DFT results

formula  symmetry  case  functional  remark  bulk modulus [GPa]  experimental value
Ga3Mg2Ru  R-3m, No. 166  -  hybrid DFT (HSE06)  -  103  -
Mo4V  R-3m, No. 166  -  DFT (PBEsol)  -  266  -
lithium niobate-type MgO3Ti  -  -  DFT (PBEsol)  -  172  MgO3Ti (R-3): bulk modulus 161 GPa (single crystal, high-pressure single-crystal X-ray diffraction)
BaMg2Pt  R3m, No. 160  -  DFT (PBEsol)  -  38  -
Pb3SnTe4  C2/m, No. 12  -  DFT (LDA)  -  49  -
Cr3S3Se3V  P1, No. 1  -  MACE-MPA-0 (machine-learned potential)  not the ground state  62  -
AuCrZr2  Fm-3m, No. 225  -  DFT (PBEsol)  -  155  -
TaVCo6  Cmmm  -  SevenNet-0 (machine-learned potential)  -  221  -
Ag4Al3InMg2Sr2  Cm, No. 8  -  PET-MAD-S 1.6 (machine-learned potential)  -  52  -
ordered Ga0.5In0.5S  R3m, No. 160  -  DFT (PBEsol)  doubtful: it relaxed to a cell whose proportions differ from the given one's by over 8%  58  -
C2SiZr  P6_3mc, No. 186  -  PET-OMat-S (machine-learned potential)  -  153  -
Ag2AlPd2  I4/mmm, No. 139  -  EAM (force field)  doubtful: it relaxed to a cell whose proportions differ from the given one's by over 8%  126  -
FeSi  Pm-3m  at 3 GPa  PET-OMAD-S (machine-learned potential)  -  255  FeSi (Pm-3m): bulk modulus 225 GPa (powder, experimental equation of state to 67 GPa)
Sb4Sn3Y  Pm-3m, No. 221  -  vdW-DF2  -  39  -
HfTa2S5Se  P3m1  -  rVV10  -  44  -
GeS3SeZr  Cmc2_1, No. 36  -  rVV10  -  32  -
Hf3ZrC  Pm-3m  -  MACE-MPA-0 (machine-learned potential)  -  121  -
CaSe4Sn3  Pm-3m, No. 221  -  DFT (LDA)  -  61  -
Sc2Se3  P2_1/m, No. 11  -  DFT (PBEsol)  -  43  -
Ir2PtAl4  R-3m  -  PET-OMAD-S (machine-learned potential)  -  178  -
Ge2PtS6  C2/m  -  r2SCAN+rVV10  -  43  -
As2Ti6Zn  P-62m, No. 189  -  PET-OMat-S (machine-learned potential)  -  129  -
Mo5Ru3  Cmmm, No. 65  -  hybrid DFT (HSE06)  -  292  -
LaMg2O6Ta  R-3, No. 148  -  CAM-B3LYP  -  165  -
RuTi2V2  R-3m, No. 166  -  MACE-MPA-0 (machine-learned potential)  -  146  -
AsLiSn  R-3m, No. 166  -  PET-OMAD-S (machine-learned potential)  -  40  -
F6FeNi  R-3, No. 148  -  PET-OMat-S (machine-learned potential)  -  43  -
CuGe2Te3  Imm2, No. 44  -  DFT (r2SCAN)  -  47  -
I4KLi2Na  I-42m, No. 121  -  SevenNet-0 (machine-learned potential)  -  11  -
Ga2LaMg  P4/mmm, No. 123  -  optPBE-vdW  -  49  -
ordered Cs2S0.5Se0.5  P4/mmm, No. 123  -  PET-OMat-S (machine-learned potential)  -  13  -
I6LuSb  C2, No. 5  -  HSE06+D3(BJ)  -  15  -